How well do first-principles methods describe RbAg(NO3)2 (P21/c)?

Volume
- calculated, r²SCAN: 14.56 Å³/atom
- measured: 14.74 Å³/atom (diffraction)